Calculated properties

PBE predicts that a (111) film of CoSi2 (about 12 Å thick, with Cu for the outermost Si) has a N(E) within ~0.2 eV of E_F of 0.453 states/eV per atom.
PBE predicts that the (100) surface of ordered In₀.₈Al₀.₂Sb (#44) (thickness t = 6.9 Å) has an ionisation energy of 4.5 eV.
LDA gives ordered Al₀.₅Ga₀.₅P (#115) (remark: doubtful: it includes the strain energy of another functional's geometry) an E_mix (ref. AlP and GaP, both F4̄3m) of 4.075 meV/atom.
MACE-MPA-0 (machine-learned potential) gives B31 NiSi a V/N of 12 Å^3/atom. As measured, it has a volume of 12.15 Å³/atom (diffraction).
MACE-MPA-0 (machine-learned potential) predicts that Fe₃Ni₂ (#12) has a bulk elastic modulus of 168 GPa. When Fe0.60Ni0.40 (alloy, Fm-3m) is measured, the bulk modulus is 129 GPa (paramagnetic-state modulus).
PBE gives the (112̄0) surface of MoSi₃C₄ (#156) (thickness t = 4.7 Å) a specific surface energy of 2.2 J m⁻².
SevenNet-l3i5+D3(BJ) (machine-learned potential) predicts that HfSn₂SSe₅ (#8) has a shear modulus (VRH average) of 17.13 GPa and a VRH Young's modulus of 43.52 GPa.
PBE gives TiSi₂ (#15) a N(E) within ~0.4 eV of E_F of 0.281 states/eV per atom.
PBE gives the (010) surface of GeSiO4 (P21212) (9.4 Å film) an electron affinity (EA) of 4.3 eV.
MS2 predicts that zinc at the gallium position in Ti₅Ga₃ (#193) (16.7% Zn doping) has a N(E) within ~0.4 eV of E_F of 0.996 states/eV per atom.
MACE-MPA-0+D3(BJ) (machine-learned potential) gives ordered InTe₀.₅Se₀.₅ (#186) (remark: without LO-TO splitting) a highest optical phonon frequency at Γ of 205 cm-1.
MACE-MPA-0+D3(BJ) (machine-learned potential) predicts that In₂AlGaO₆ (#146) has an elastic stiffness c44 of 50.89 GPa, a highest Γ-point phonon frequency of the simulation cell of 653.7 cm-1, an E_mix (ref. InAlO₃ and InGaO₃, both R3) of 11.33 meV/atom, a ν_H of 0.293, a polycrystalline longitudinal elastic wave velocity v_l of 6.425 km/s and a v_t (polycrystal) of 3.474 km/s.
PBEsol gives the (001) surface of PdSe2 (Pa-3) (6.3 Å film) a specific surface energy of 0.3 J m⁻².
r²SCAN+D3(BJ) predicts that the (010) surface of SnSi₂CGe₂ (#8) (thickness t = 3.7 Å) has an ionisation energy of 5.0 eV.
PET-OMAD-S (machine-learned potential) predicts that In₂Al₅GaN₂As₆ (#8) has a shear modulus (VRH average) of 39.09 GPa, a VRH Young's modulus of 100.3 GPa, a highest Γ-point phonon frequency of the simulation cell of 661.2 cm-1 and an E_mix (ref. InGa₃NAs₃ and InAl₃NAs₃, both Pmm2) of 9.522 meV/atom.
RPBE gives a neutral tungsten vacancy (site 1 of 2) in ordered W₀.₇₅Mo₀.₂₅Si₂ (#12) (36-atom simulation cell, with respect to the elemental phases) (remark: doubtful: it includes the strain energy of another functional's geometry) an E_f of 2.8 eV.
rSCAN predicts that spinel CdCr₂Se₄ (#227) has a highest spin moment of any atom of 3.125 Bohr magnetons.
PBE predicts that phosphorus at the oxygen position (4-fold site) in hexagonal La₂O₃ (#164) (16.7% P doping) (remark: doubtful: the moment doesn't fit the electron count, so bands are partly filled on this k-mesh) has a net μ_spin per cell of 0.750 Bohr magnetons and a highest spin moment of any atom of 0.471 Bohr magnetons.
rev-vdW-DF2 gives an atomically thin sheet of CdSnS₂ (#160) (1L nanosheet) (remark: doubtful) an electron affinity (EA) of 5.6 eV.
LDA predicts that a neutral gallium vacancy (site 1 of 2) in Ga₂AlP₃ (#156) (24 atoms per supercell) (remark: doubtful) has a net μ_spin per cell of 0.000 Bohr magnetons and a highest spin moment of any atom of 0.000 Bohr magnetons.
LDA predicts that Ge-I has a N(E) within ~0.4 eV of E_F of 0.028 states/eV per atom.
rigid-ion Morse (force field) gives Ba₄SiGe₃O₁₂ (#1) a shear modulus (VRH average) of 17.88 GPa, a VRH Young's modulus of 45.80 GPa, a highest Γ-point phonon frequency of the simulation cell of 952.3 cm-1, an E_mix (ref. BaGeO₃ and BaSiO₃, both P212121) of 1.600 meV/atom, a ν_H of 0.281 and a polycrystalline longitudinal elastic wave velocity v_l of 3.523 km/s.
rev-vdW-DF2 predicts that manganese at the chromium position in CrTaS₄ (#187) (sublattice concentration 1/4) has a cell parameter a of 3.201 angstrom, a c-axis length of 11.99 angstrom, a mean dopant–neighbour distance over the 6 closest atoms of 2.314 angstrom and a change in cell volume per atom of 0.150 %.
PBE gives the (112̄0) surface of KLuS₂ (#166) (thickness t = 6.0 Å) an electron affinity (EA) of 2.4 eV.